With GGA-PBEsol, we obtain for MoPtNi₂ intermetallic (I4/mmm) (remark: doubtful) a Drude plasma frequency for light polarized along c of 2.838 eV. Calculations on Ba₂ZnCuP₂ (barium zinc copper phosphide) (P6̄m2) with GGA-PBEsol yield a Drude plasma frequency for light polarized along c of 1.115 eV, a direction-averaged ρλ of 24.80 10⁻¹⁶ Ω m², a bulk resistivity × MFP, basal plane of 17.97 10⁻¹⁶ Ω m², a ρλ product along [001] of 103.0 10⁻¹⁶ Ω m², a VRH Poisson's ratio of 0.235 and a polycrystalline longitudinal sound velocity of 4.539 km s⁻¹. Calculations on Y₃In₂Al intermetallic (P4/mmm) with r²SCAN (remark: doubtful) yield a Drude plasma frequency for light polarized along c of 2.614 eV. With GGA-PBEsol, we obtain for CuPtAl₂ intermetallic (Cmmm) (remark: doubtful: it relaxed to a cell whose proportions differ from the given one's by over 8%) a Drude plasma frequency for light polarized along c of 7.976 eV, a direction-averaged ρλ of 9.571 10⁻¹⁶ Ω m², a bulk resistivity × MFP, basal plane of 9.978 10⁻¹⁶ Ω m², a ρλ product along [001] of 8.850 10⁻¹⁶ Ω m², a VRH Poisson's ratio of 0.366 and a polycrystalline longitudinal sound velocity of 4.951 km s⁻¹. Calculations on TaIrNiZn intermetallic (I4̄m2) with r²SCAN (remark: doubtful) yield a Drude plasma frequency for light polarized along c of 1.256 eV. With GGA-PBEsol, we obtain for BaZnCu intermetallic (P6̄m2) (same cell size and shape as BaAuCu) (remark: doubtful) a Drude plasma frequency for light polarized along c of 4.251 eV. Calculations on Hf₂Si (dihafnium silicide) (P6₃/mmc) with r²SCAN (remark: doubtful) yield a Drude plasma frequency for light polarized along c of 2.795 eV. With GGA-PBEsol, we obtain for MgHf2C (R-3m) a Drude plasma frequency for light polarized along c of 2.501 eV, a direction-averaged ρλ of 19.03 10⁻¹⁶ Ω m², a bulk resistivity × MFP, basal plane of 15.68 10⁻¹⁶ Ω m², a ρλ product along [001] of 33.25 10⁻¹⁶ Ω m², an energy relative to the P63/mmc phase of -21.10 meV atom⁻¹ and a VRH Poisson's ratio of 0.318. With r²SCAN, we obtain for Zr2PdN (R-3m) (on the lattice of Ti2PdN) (remark: doubtful) a Drude plasma frequency for light polarized along c of 2.868 eV and a ρλ product along [001] of 29.65 10⁻¹⁶ Ω m². Calculations on delafossite CoPdO₂ (P = 5 GPa) with r²SCAN (remark: doubtful: two programs disagree under PBEsol) yield a Drude plasma frequency for light polarized along c of 0.249 eV and a ρλ product along [001] of 5496 10⁻¹⁶ Ω m². Measurements on CoPdO2 (R-3m) at ambient pressure find a plasma energy of 0.285 eV (single crystal, along c, 295 K, polarized reflectance). With r²SCAN, we obtain for CaZnSi₃ (calcium zinc silicide) (I4mm) (remark: doubtful) a Drude plasma frequency for light polarized along c of 2.565 eV and a ρλ product along [001] of 55.85 10⁻¹⁶ Ω m². With GGA-PBEsol, we obtain for RhCu₂Al intermetallic (P4mm) a Drude plasma frequency for light polarized along c of 3.754 eV, a direction-averaged ρλ of 12.38 10⁻¹⁶ Ω m², a bulk resistivity × MFP, basal plane of 10.14 10⁻¹⁶ Ω m², a ρλ product along [001] of 22.12 10⁻¹⁶ Ω m² and a VRH Poisson's ratio of 0.350. With GGA-PBEsol, we obtain for Ta₂CoAl₃ intermetallic (R3̄m) (remark: doubtful) a Drude plasma frequency for light polarized along c of 3.674 eV. With r²SCAN, we obtain for CaRuNiGa2 (I-4m2) (remark: doubtful) a Drude plasma frequency for light polarized along c of 1.043 eV and a ρλ product along [001] of 159.9 10⁻¹⁶ Ω m². With GGA-PBEsol, we obtain for Nb₂AsP (R3m) (same cell size and shape as Hf₂AsP) (remark: doubtful) a Drude plasma frequency for light polarized along c of 5.711 eV and a ρλ product along [001] of 7.150 10⁻¹⁶ Ω m². With r²SCAN, we obtain for BaPdCuGa intermetallic (R3m) (remark: doubtful) a Drude plasma frequency for light polarized along c of 2.233 eV and a ρλ product along [001] of 39.26 10⁻¹⁶ Ω m².